Q: What does rev-vdW-DF2 give for a 2D sheet of GeBi$_{2}$Se$_{2}$Te$_{2}$ (remark: doubtful: the gap is so narrow that the bands may be crossed or inverted)?
A: The calculated bandgap is 0.1 eV.

Task: estimate the MACE-MPA-0 (machine-learned potential) result for tetragonal CoVHf$_{2}$ (space group #123).
Answer: G$_{H}$ 56.49 GPa, polycrystalline Young's modulus (Hill) 146.6 GPa, c$_{11}$ 199.4 GPa, c$_{12}$ 81.51 GPa, c$_{13}$ 75.91 GPa and c$_{33}$ 221.6 GPa

Task: estimate the PBE+D3 result for trigonal In$_{3}$As$_{2}$P (space group #156) (remark: doubtful).
Answer: G$_{H}$ 25.17 GPa, polycrystalline Young's modulus (Hill) 65.49 GPa, c$_{11}$ 93.27 GPa, c$_{12}$ 40.30 GPa, c$_{13}$ 30.81 GPa and c$_{33}$ 103.8 GPa

Q: What does DFT (PBEsol) give for trigonal Al$_{5}$InN$_{6}$ (space group #156) (on the lattice of InGa5N6)?
A: The calculated minimum direct band gap is 1.248 eV.

Q: What does HSE06@PBE give for rhombohedral Pt$_{2}$CsSe$_{3}$ (space group #166)?
A: The calculated bandgap is 1.7 eV.

Q: What does DFT (PBE) give for WC-type zirconium monotelluride?
A: The formation enthalpy is -0.9 eV atom⁻¹.

Q: What does SCAN give for monoclinic AlScYN$_{3}$ (space group #12) (at 1.5 GPa)?
A: The electron effective mass is 0.33 m0.

Q: What does WC give for tetragonal Bi$_{3}$Eu (space group #123) (+0.75% biaxial strain in the (001) plane)?
A: The near-Fermi-level density of states (DOS, window half-width ≈ 0.4 eV) is 1.103 states/eV per atom and the maximum spin magnetic moment on a single atom is 6.745 μ_B.

Q: What does r2SCAN+D3(BJ) give for Al3PAs2 (space group P3m1)?
A: The average volume per atom is 22 Å^3/atom.

Q: What does DFT (PBEsol) give for rhombohedral WNb (space group #166)?
A: The near-Fermi-level density of states (DOS, window half-width ≈ 0.4 eV) is 0.695 states/eV per atom.

Q: What does DFT (PBE) give for Ge2N2O (space group Cmc21) (-2% biaxial strain in the (010) plane) (remark: doubtful)?
A: The hole effective mass (harmonic mean over directions) is 1.428 m0.

Q: What does CHGNet 0.3.0 (machine-learned potential) give for rhombohedral GeSi$_{3}$ (space group #160) (remark: without LO-TO splitting)?
A: The highest optical phonon frequency at Γ is 384 1/cm.
As measured, Si0.75Ge0.25 (diamond-type random alloy, Fd-3m) has a highest zone-centre phonon of 502 cm⁻¹ (film, 300 K, Raman scattering).

Task: estimate the DFT (PBEsol) result for MnNF (space group Pmn21) (-1% uniaxial strain along [001]).
Answer: near-Fermi-level density of states (DOS, window half-width ≈ 0.4 eV) 0.533 states/eV per atom, spin polarization near the Fermi level -32.54 %, maximum spin magnetic moment on a single atom 2.926 μ_B, energy relative to the unstrained structure 0.297 meV atom⁻¹ and uniaxial tensile stress (negative in compression) -0.737 GPa

Q: What does DFT (PBE) give for tetragonal ZrHf$_{2}$SiO$_{8}$ (space group #115) (at 1.5 GPa)?
A: The cell length a is 3.491 Å, the lattice parameter c is 10.66 Å, the ρ is 7.721 g cm⁻³, the average nearest-neighbor distance is 1.988 Å and the mean Si-site bond distance (CN = 4) is 1.916 Å.

Q: What does PBE+U give for monoclinic Nb$_{2}$MnInO$_{8}$ (space group #15)?
A: The cell length a is 9.637 Å, the b is 11.70 Å, the lattice parameter c is 5.128 Å and the β (conventional cell) is 91.60 degrees.

Q: What does DFT (PBEsol) give for rhombohedral NbTaCN (space group #160)?
A: The cell length a is 3.125 Å, the lattice parameter c is 15.37 Å, the ρ is 11.49 g cm⁻³, the average nearest-neighbor distance is 2.179 Å, the shortest Nb–X distance (X in the first shell) is 2.167 Å and the largest Nb–ligand distance in the first coordination shell is 2.293 Å.